- zinc-blende MgSe (F-43m), (110) surface, 8.4 Å film: PW91 calculated minimum direct band gap 2.856 eV [experiment: bulk MgSe (zinc blende, F-43m): band gap 4.05 eV (300 K)]
- ordered AlSb0.5As0.5 (P4mm), two-dimensional (2D) nanosheet, 1L: PBE+D3(BJ) calculated minimum direct band gap 0.165 eV
- SnPbS2 (10-10) (R-3m), film thickness 5.9 Å: LDA calculated minimum direct band gap 0.471 eV
- berndtite (SnS2) (P-3m1), two-dimensional (2D) nanosheet, 5-layer slab: r2SCAN+D3(BJ) calculated minimum direct band gap 2.005 eV [experiment: bulk SnS2 (CdI2 type, P-3m1): smallest direct gap 2.88 eV (single crystal, forbidden direct transitions, optical absorption)]
- rosiaite-type PbSb2O6 (11-20), film thickness 5.4 Å: HSE06@PBE calculated minimum direct band gap 3.943 eV
- ordered Sr0.2Ca0.8S (11-20) (R-3m), film thickness 6.1 Å: optB88-vdW calculated minimum direct band gap 1.369 eV
- Cd4HgS5 (I-4m2), (100) surface, 6.3 Å film: PBE calculated minimum direct band gap 1.444 eV
- GeSc2Se2Te2 (Imm2): revTPSS calculated minimum direct band gap 0.327 eV
- ordered Cs0.5Rb0.5O (100) (Imm2), film thickness 4.2 Å: HSE06@PBE calculated minimum direct band gap 2.418 eV
- Zn2MgS3, film, in (010) orientation,, ~12 Å slab cut parallel to {110} of the cubic parent structure, with Se occupying the outermost S sites: PBE0@PBE calculated minimum direct band gap 4.063 eV
- GaAlN2 (Cm), (010) surface, 4.8 Å film: PBE0@PBE calculated minimum direct band gap 3.521 eV
- hexagonal La2O3 (P-3m1), (0001) surface, 6.0 Å film: PBEsol+D3(BJ)+SOC calculated minimum direct band gap 3.923 eV [experiment: La2O3 (C-form, Ia-3): optical gap 5.6 eV (film, onset of strong absorption, UV absorption edge)]
- rhombohedral Bi2Te3 (R-3m), sheet, 1 layer: LDA calculated minimum direct band gap 1.241 eV [experiment: bulk Bi2Te3 (R-3m): smallest direct gap 0.18 eV]
- monoclinic Ga2O3: revPBE+D3(BJ) calculated minimum direct band gap 2.365 eV [experiment: smallest direct gap 4.9 eV (β, ARPES)]
- ordered Cd0.5Mg0.5S0.5Te0.5 (P3m1): PBE+D3 calculated minimum direct band gap 0.778 eV
- ordered W0.5Mo0.5Se2 (C2/m), two-dimensional (2D) nanosheet, 2-layer slab: PBE+D3(BJ) calculated minimum direct band gap 1.320 eV [experiment: bulk W0.5Mo0.5Se2 (alloy, P63/mmc): smallest direct gap 1.56 eV (optical absorption at room temperature)]